Relaxed structures from a DFT study of I on Se's site in ZnSe (F-43m)

They can include metastable forms and reference structures, such as a clean host or a free molecule. Learned potentials proposed many of the starting structures, and made any amorphous part.

A periodic cell (ISe26Zn27, charge +1), relaxed in r2SCAN with forces of up to 0.10 eV/Å left:
54
Lattice="-8.4998 0 8.4998 0 8.4998 8.4998 -8.4998 8.4998 0" pbc="T T T"
Zn -5.663 2.84 2.833
Zn -2.83 5.669 2.844
Zn -0.177 3.019 3.011
Zn -5.496 8.337 2.999
Se -4.247 4.246 4.248
Se -7.097 7.06 4.271
Se -9.934 9.894 4.272
Zn -2.832 2.848 5.665
Zn -11.333 5.675 5.664
Zn -5.652 5.669 5.664
Zn -0.01 5.668 5.666
Zn -8.489 8.512 5.692
Zn -2.829 8.489 5.665
Zn -5.669 11.331 5.694
Se -7.107 4.27 7.059
Se -9.916 7.082 7.079
Se -4.248 7.081 7.083
Se -12.724 9.896 7.063
Se -7.077 9.914 7.093
Se -9.914 12.745 7.085
Zn -5.49 3.015 8.322
Zn -0.164 8.338 8.331
Zn -8.492 5.702 8.503
Zn -2.831 5.671 8.487
Zn -11.306 8.51 8.506
Zn -5.662 8.501 8.498
Zn -8.499 11.339 8.496
Zn -2.859 11.332 8.504
Zn -5.671 14.147 8.506
Se -9.936 4.27 9.89
Se -12.725 7.058 9.899
Se -7.081 7.09 9.918
I -15.58 9.899 9.917
Se -9.906 9.915 9.916
Se -4.256 9.915 9.915
Se -7.079 12.738 9.914
Se -12.722 12.767 9.94
Se -9.934 15.557 9.936
Zn -5.668 5.699 11.326
Zn -8.501 8.503 11.333
Zn -2.855 8.512 11.324
Zn -11.303 11.33 11.328
Zn -8.488 14.146 11.324
Se -9.911 7.079 12.748
Se -7.08 9.912 12.739
Se -12.725 9.935 12.773
Se -15.553 12.769 12.773
Se -9.917 12.755 12.751
Se -12.745 15.583 12.75
Zn -5.67 8.512 14.141
Zn -8.493 11.331 14.135
Se -9.935 9.938 15.559
Se -12.745 12.753 15.58
Se -15.561 15.557 15.561

A periodic cell (ISe63Zn64, charge +1), relaxed in r2SCAN:
128
Lattice="-11.333 0 11.333 0 11.333 11.333 -11.333 11.333 0" pbc="T T T"
Zn -5.676 2.84 2.838
Zn -8.494 5.66 2.839
Zn -2.858 5.692 2.845
Zn -5.642 8.477 2.846
Zn -0.193 3.03 3.027
Zn -8.309 11.146 3.024
Se -4.252 4.25 4.253
Se -7.08 7.08 4.253
Se -9.931 9.886 4.279
Se -12.776 12.732 4.279
Zn -8.494 2.84 5.657
Zn -2.857 2.845 5.691
Zn -5.663 5.67 5.669
Zn -0.011 5.692 5.692
Zn -14.166 8.501 5.667
Zn -8.487 8.477 5.69
Zn -2.835 8.498 5.669
Zn -11.327 11.338 5.7
Zn -5.642 11.32 5.691
Zn -8.503 14.162 5.701
Se -7.08 4.25 7.081
Se -9.923 7.082 7.083
Se -4.249 7.082 7.084
Se -12.75 9.915 7.086
Se -7.081 9.912 7.086
Se -15.582 12.741 7.084
Se -9.915 12.748 7.098
Se -12.751 15.582 7.087
Zn -5.642 2.846 8.476
Zn -14.167 5.67 8.499
Zn -8.487 5.692 8.475
Zn -2.836 5.67 8.498
Zn -16.999 8.501 8.5
Zn -11.33 8.505 8.503
Zn -5.663 8.498 8.498
Zn -0.012 8.477 8.476
Zn -14.162 11.337 8.504
Zn -8.493 11.329 8.509
Zn -2.857 11.321 8.476
Zn -11.338 14.173 8.51
Zn -5.669 14.166 8.503
Zn -8.501 16.997 8.504
Se -9.934 4.279 9.886
Se -12.75 7.085 9.915
Se -7.081 7.084 9.915
Se -15.58 9.915 9.916
Se -9.917 9.916 9.917
Se -4.251 9.912 9.915
Se -18.387 12.732 9.889
Se -12.748 12.748 9.917
Se -7.083 12.75 9.917
Se -15.58 15.582 9.915
Se -9.914 15.582 9.918
Se -12.751 18.413 9.915
Zn -8.307 3.029 11.14
Zn -0.19 11.145 11.142
Zn -11.328 5.703 11.337
Zn -5.641 5.692 11.321
Zn -14.163 8.505 11.335
Zn -8.494 8.511 11.328
Zn -2.856 8.477 11.321
Zn -16.966 11.338 11.338
Zn -11.331 11.337 11.335
Zn -5.675 11.329 11.327
Zn -14.156 14.173 11.328
Zn -8.502 14.166 11.335
Zn -2.867 14.163 11.337
Zn -11.338 16.993 11.328
Zn -5.67 16.998 11.335
Zn -8.504 19.802 11.338
Se -12.779 4.279 12.732
Se -15.583 7.082 12.743
Se -18.387 9.886 12.735
Se -12.749 9.916 12.749
Se -9.916 12.749 12.75
Se -7.083 15.582 12.749
Se -9.916 7.096 12.75
Se -7.082 9.916 12.751
I -21.249 12.745 12.75
Se -15.568 12.748 12.75
Se -4.263 12.749 12.75
Se -18.385 15.611 12.768
Se -12.748 15.582 12.751
Se -15.581 18.415 12.758
Se -9.916 18.401 12.75
Se -12.777 21.219 12.766
Zn -8.504 5.702 14.162
Zn -11.338 8.511 14.172
Zn -5.669 8.505 14.164
Zn -14.157 11.329 14.172
Zn -8.502 11.337 14.164
Zn -2.865 11.339 14.161
Zn -16.965 14.163 14.162
Zn -11.331 14.166 14.164
Zn -14.162 16.998 14.164
Zn -11.328 19.802 14.162
Se -12.75 7.084 15.585
Se -15.58 9.912 15.585
Se -9.915 9.916 15.583
Se -12.749 12.75 15.583
Se -7.083 12.748 15.583
Se -18.384 12.765 15.615
Se -21.231 15.611 15.614
Se -15.58 15.584 15.585
Se -9.917 15.582 15.582
Se -18.414 18.418 15.584
Se -12.75 18.414 15.584
Se -15.584 21.248 15.584
Zn -8.502 8.505 16.996
Zn -11.339 11.329 16.99
Zn -5.669 11.337 16.996
Zn -14.163 14.166 16.996
Zn -16.998 17.003 17.001
Zn -11.331 16.998 16.995
Se -12.751 9.912 18.414
Se -9.916 12.748 18.402
Se -15.582 12.756 18.417
Se -18.414 15.583 18.419
Se -12.751 15.584 18.414
Se -21.241 18.415 18.418
Se -15.583 18.416 18.417
Se -18.414 21.248 18.414
Zn -8.504 11.339 19.8
Zn -11.329 14.163 19.798
Se -12.779 12.766 21.219
Se -15.584 15.584 21.248
Se -18.415 18.413 21.249
Se -21.233 21.22 21.221

A periodic cell (ISe26Zn27, charge +1), relaxed in HSE06:
54
Lattice="-8.4998 0 8.4998 0 8.4998 8.4998 -8.4998 8.4998 0" pbc="T T T"
Zn -5.663 2.84 2.833
Zn -2.83 5.669 2.844
Zn -0.177 3.019 3.011
Zn -5.496 8.337 2.999
Se -4.247 4.246 4.248
Se -7.097 7.06 4.271
Se -9.934 9.894 4.272
Zn -2.832 2.848 5.665
Zn -11.333 5.675 5.664
Zn -5.652 5.669 5.664
Zn -0.01 5.668 5.666
Zn -8.489 8.512 5.692
Zn -2.829 8.489 5.665
Zn -5.669 11.331 5.694
Se -7.107 4.27 7.059
Se -9.916 7.082 7.079
Se -4.248 7.081 7.083
Se -12.724 9.896 7.063
Se -7.077 9.914 7.093
Se -9.914 12.745 7.085
Zn -5.49 3.015 8.322
Zn -0.164 8.338 8.331
Zn -8.492 5.702 8.503
Zn -2.831 5.671 8.487
Zn -11.306 8.51 8.506
Zn -5.662 8.501 8.498
Zn -8.499 11.339 8.496
Zn -2.859 11.332 8.504
Zn -5.671 14.147 8.506
Se -9.936 4.27 9.89
Se -12.725 7.058 9.899
Se -7.081 7.09 9.918
I -15.58 9.899 9.917
Se -9.906 9.915 9.916
Se -4.256 9.915 9.915
Se -7.079 12.738 9.914
Se -12.722 12.767 9.94
Se -9.934 15.557 9.936
Zn -5.668 5.699 11.326
Zn -8.501 8.503 11.333
Zn -2.855 8.512 11.324
Zn -11.303 11.33 11.328
Zn -8.488 14.146 11.324
Se -9.911 7.079 12.748
Se -7.08 9.912 12.739
Se -12.725 9.935 12.773
Se -15.553 12.769 12.773
Se -9.917 12.755 12.751
Se -12.745 15.583 12.75
Zn -5.67 8.512 14.141
Zn -8.493 11.331 14.135
Se -9.935 9.938 15.559
Se -12.745 12.753 15.58
Se -15.561 15.557 15.561

A periodic cell (ISe26Zn27, net moment 1 μB), relaxed in HSE06:
54
Lattice="-8.4998 0 8.4998 0 8.4998 8.4998 -8.4998 8.4998 0" pbc="T T T"
Zn -5.662 2.839 2.833
Zn -2.831 5.668 2.84
Zn -0.186 3.031 3.02
Zn -5.482 8.323 3.014
Se -4.245 4.245 4.251
Se -7.102 7.06 4.269
Se -9.931 9.892 4.269
Zn -2.832 2.843 5.667
Zn -11.33 5.674 5.664
Zn -5.655 5.669 5.665
Zn -0.004 5.669 5.665
Zn -8.492 8.508 5.692
Zn -2.832 8.491 5.666
Zn -5.666 11.33 5.697
Se -7.108 4.268 7.061
Se -9.917 7.082 7.08
Se -4.247 7.076 7.087
Se -12.731 9.89 7.064
Se -7.082 9.914 7.093
Se -9.913 12.746 7.08
Zn -5.478 3.03 8.311
Zn -0.178 8.325 8.317
Zn -8.495 5.703 8.5
Zn -2.83 5.667 8.491
Zn -11.305 8.509 8.504
Zn -5.661 8.504 8.496
Zn -8.5 11.34 8.497
Zn -2.862 11.332 8.5
Zn -5.67 14.145 8.505
Se -9.935 4.268 9.886
Se -12.726 7.06 9.893
Se -7.079 7.09 9.914
I -15.577 9.912 9.918
Se -9.903 9.913 9.917
Se -4.253 9.914 9.916
Se -7.081 12.739 9.917
Se -12.728 12.768 9.945
Se -9.933 15.561 9.936
Zn -5.668 5.702 11.33
Zn -8.498 8.502 11.335
Zn -2.855 8.509 11.327
Zn -11.3 11.332 11.328
Zn -8.493 14.146 11.325
Se -9.912 7.077 12.749
Se -7.081 9.916 12.741
Se -9.915 12.752 12.749
Se -12.724 9.94 12.769
Se -15.551 12.765 12.771
Se -12.743 15.582 12.752
Zn -5.671 8.508 14.137
Zn -8.496 11.333 14.135
Se -9.935 9.939 15.561
Se -12.744 12.755 15.58
Se -15.557 15.561 15.563

A periodic cell (ISe26Zn27, charge +1), relaxed in DD-RSH-CAM:
54
Lattice="-8.4998 0 8.4998 0 8.4998 8.4998 -8.4998 8.4998 0" pbc="T T T"
Zn -5.661 2.839 2.834
Zn -0.176 3.019 3.01
Zn -5.493 8.335 3.003
Se -4.244 4.248 4.253
Se -7.104 7.064 4.264
Se -9.927 9.89 4.266
Zn -2.832 2.836 5.667
Zn -11.33 5.673 5.664
Zn -5.66 5.669 5.664
Zn -8.49 8.51 5.693
Zn -2.832 8.495 5.666
Zn -5.668 11.329 5.697
Se -7.109 4.265 7.064
Se -9.917 7.084 7.08
Se -4.244 7.075 7.083
Se -12.734 9.888 7.067
Se -7.081 9.915 7.095
Se -9.915 12.749 7.078
Zn -5.488 3.017 8.321
Zn -0.167 8.336 8.328
Zn -8.493 5.702 8.502
Zn -2.829 5.667 8.497
Zn -11.304 8.511 8.506
Zn -5.66 8.501 8.496
Zn -8.501 11.34 8.497
Zn -2.862 11.331 8.502
Zn -5.672 14.142 8.506
Se -9.932 4.265 9.886
Se -12.731 7.065 9.891
Se -7.079 7.091 9.914
I -15.578 9.915 9.918
Se -9.901 9.913 9.918
Se -4.255 9.914 9.915
Se -7.081 12.737 9.918
Se -12.732 12.765 9.945
Se -9.928 15.566 9.938
Zn -11.332 5.669 11.335
Zn -5.67 5.702 11.328
Zn -8.499 8.499 11.335
Zn -2.856 8.51 11.325
Zn -11.301 11.331 11.326
Zn -8.492 14.144 11.324
Se -7.082 9.917 12.739
Se -9.915 7.076 12.752
Se -12.727 9.941 12.767
Se -15.55 12.762 12.768
Se -9.915 12.752 12.75
Se -12.743 15.583 12.752
Zn -5.673 8.51 14.136
Zn -8.494 11.331 14.135
Zn -8.498 5.67 14.166
Se -9.932 9.941 15.564
Se -12.744 12.754 15.579
Se -15.555 15.565 15.568

A periodic cell (ISe26Zn27, net moment 1 μB), relaxed in DD-RSH-CAM:
54
Lattice="-8.4998 0 8.4998 0 8.4998 8.4998 -8.4998 8.4998 0" pbc="T T T"
Zn -5.661 2.839 2.834
Zn -2.83 5.667 2.837
Zn -0.185 3.03 3.019
Zn -5.483 8.324 3.013
Se -4.245 4.246 4.251
Se -7.106 7.061 4.268
Se -9.929 9.888 4.267
Zn -2.832 2.839 5.667
Zn -11.33 5.673 5.664
Zn -5.658 5.667 5.666
Zn -8.493 8.506 5.693
Zn -2.831 8.493 5.666
Zn -5.665 11.33 5.699
Se -7.114 4.267 7.062
Se -9.918 7.082 7.079
Se -4.247 7.076 7.087
Se -12.733 9.886 7.066
Se -7.083 9.915 7.093
Se -9.914 12.747 7.079
Zn -5.48 3.029 8.313
Zn -0.177 8.326 8.318
Zn -8.495 5.704 8.499
Zn -2.831 5.666 8.494
Zn -11.304 8.507 8.503
Zn -5.661 8.503 8.496
Zn -8.501 11.34 8.497
Zn -2.864 11.332 8.499
Zn -5.669 14.144 8.504
Se -9.933 4.267 9.88
Se -12.727 7.062 9.89
Se -7.079 7.092 9.914
I -15.578 9.917 9.918
Se -9.903 9.913 9.916
Se -4.254 9.914 9.917
Se -7.081 12.739 9.917
Se -12.73 12.767 9.95
Se -9.932 15.563 9.94
Zn -5.667 5.703 11.331
Zn -8.499 8.502 11.335
Zn -2.856 8.507 11.328
Zn -11.299 11.332 11.329
Zn -8.493 14.145 11.326
Se -9.912 7.077 12.748
Se -7.08 9.917 12.74
Se -9.915 12.754 12.749
Se -12.725 9.944 12.768
Se -15.545 12.764 12.77
Se -12.742 15.581 12.752
Zn -5.67 8.506 14.136
Zn -8.497 11.332 14.133
Zn -8.501 5.668 14.164
Se -9.934 9.943 15.562
Se -12.744 12.756 15.58
Se -15.554 15.563 15.564
